* Sn in Fm-3m: r2SCAN+rVV10 calculated band gap 0.00 eV [experiment: Sn (α, Fd-3m): band gap 0.0 eV (300 K)]
* orthorhombic MgMnF4 in Cmmm, no. 65: DFT (PBEsol) mean electron effective mass 0.51 electron masses
* trigonal ordered Cd0.5Zn0.5S in P3m1, no. 156: DFT (PBE) calculated band gap 1.45 eV
* rhombohedral Ta2Nb2MoC5 in R-3m, no. 166: PET-MAD-S 1.6 (machine-learned potential) bulk modulus 261 GPa
* W2CrS6O3 in Cmmm: DFT (PBE) volume 23.9 Å³ per atom
* LuAlO3 in P63/mmc: DFT (PBEsol) calculated smallest direct gap 3.761 eV
* Fe2Au3Ni3 in Pmmm, on the lattice of Fe2Pt3Ni3: DFT-LDA density of states within about 0.2 eV of the Fermi level 1.247 states/eV per atom, spin polarisation near the Fermi level -76.18 %, largest spin moment on one atom 2.749 μB
* tetragonal ordered SnS0.5Se0.5 in P4/mmm, no. 123: PET-OMat-S (machine-learned potential) energy relative to the R-3m order 9.568 meV/atom
* wurtzite zinc sulfide in P6_3mc, no. 186, wurtzite input cell: DFT (PBEsol) (remark: doubtful: it includes the strain energy of another functional's geometry) energy relative to the P63mc (form 1) structure 1.94 meV/atom
* SrCd2As2 in P-3m1, +1.2% biaxial strain in the (0001) plane: PBE+D3 calculated smallest direct gap 0.240 eV
* L12 Ni3Pt: DFT-LDA density of states within about 0.2 eV of the Fermi level 1.612 states/eV per atom, spin polarisation near the Fermi level -65.95 %, largest spin moment on one atom 0.676 μB
* Sr2ZnS3 in Pnma, +2.4% biaxial strain in the (001) plane, other dimensions held: HSE06@PBE calculated band gap 3.31 eV
* trigonal Te in P3121, +2% biaxial strain in the (0001) plane: CHGNet 0.3.0 (machine-learned potential) (remark: doubtful: it relaxed to a cell whose proportions differ from the given one's by over 8%) volume 38.7 Å³ per atom [experiment: unstrained Te (P3121): volume 33.94 Å³/atom (diffraction)]
* hexagonal PbGeSe2 in P-6m2, no. 187, same cell size and shape as CdGeSe2: DFT-LDA calculated band gap 0.00 eV
* orthorhombic InBiGaAlSb4 in Aem2, no. 39, biaxially strained by -2% in the (100) plane: r2SCAN meta-GGA density of states within about 0.4 eV of the Fermi level 0.207 states/eV per atom, energy relative to the unstrained cell 5.326 meV/atom, mean in-plane stress, positive in tension -1.170 GPa
* monoclinic Pt2HgCoO4 in P2/m, no. 10: r2SCAN meta-GGA (remark: doubtful: it includes the strain energy of another functional's geometry) formation energy -0.51 eV per atom
* orthorhombic AuAg9In2 in Cmmm, no. 65, +1.6% [100] uniaxial strain: r2SCAN meta-GGA longest distance from In to its first shell of neighbours 2.996 Å, mean transverse strain -0.539 %
* cubic Li4ZnCd3As4 in P-43m, no. 215, external pressure of 2 GPa: PBE+D3 calculated smallest direct gap 0.277 eV
* Hf2NbTi2C5 in Imm2, +1% biaxial strain in the (001) plane: DFT (PBEsol) density of states within about 0.2 eV of the Fermi level 0.225 states/eV per atom, energy relative to the unstrained cell 4.020 meV/atom, mean in-plane stress, positive in tension 5.807 GPa
* InGa2As3 in I-4m2, -0.8% biaxial strain in the (001) plane: CHGNet 0.3.0 (machine-learned potential) volume 25.7 Å³ per atom
* tetragonal Sr2ZrHfO6 in P4/mmm, no. 123: r2SCAN meta-GGA mean electron effective mass 0.53 electron masses
* SnGe3 in P3m1, -2.4% uniaxial strain along [0001]: DFT-LDA volume 25.0 Å³ per atom
* monoclinic ZrSiN2O in Cc, no. 9: DFT (PBEsol) hole mass (harmonic mean over directions) 1.827 m_e
* orthorhombic NiFe in Fmmm, no. 69: DFT (PBEsol) volume 10.8 Å³ per atom [experiment: NiFe (P4/mmm): volume 11.49 Å³/atom (diffraction)]
* monoclinic InGaAl2S6 in Pm, no. 6: DFT (PBEsol) volume 22.7 Å³ per atom
* MnAl in Pm-3m: DFT (PBEsol) net magnetic moment 0.93 μB per atom
* B1 lithium chloride, biaxially strained by +1% in the (110) plane: DFT-LDA (remark: without LO-TO splitting) highest zone-center phonon frequency 226 cm⁻¹ [experiment: LiCl (Fm-3m): highest zone-centre phonon 201 cm⁻¹ (film, far-infrared transmission)]
* B2 ScAg in Pm-3m: DFT (PBEsol) formation energy -0.30 eV per atom [experiment: formation enthalpy -52.5 kJ/mol, or -0.272 eV/atom]
* orthorhombic TiW2NbSi4 in Pmm2, no. 25, +2% [010] uniaxial strain: rev-vdW-DF2 density of states within about 0.2 eV of the Fermi level 0.473 states/eV per atom, energy relative to the unstrained cell 2.719 meV/atom, uniaxial stress, positive in tension 3.630 GPa
* monoclinic HfSiN2O in P2_1, no. 4: DFT (PBE) bulk modulus 94 GPa
* monoclinic CoPdNi2Ge4 in Pm, no. 6: MACE-MPA-0 (machine-learned potential) (remark: without LO-TO splitting) highest zone-center phonon frequency 249 cm⁻¹
* monoclinic PtNi3Si4 in Pm, no. 6, biaxially strained by +1% in the (001) plane: DFT (PBEsol) density of states within about 0.2 eV of the Fermi level 0.260 states/eV per atom, energy relative to the unstrained cell 2.263 meV/atom, mean in-plane stress, positive in tension 2.952 GPa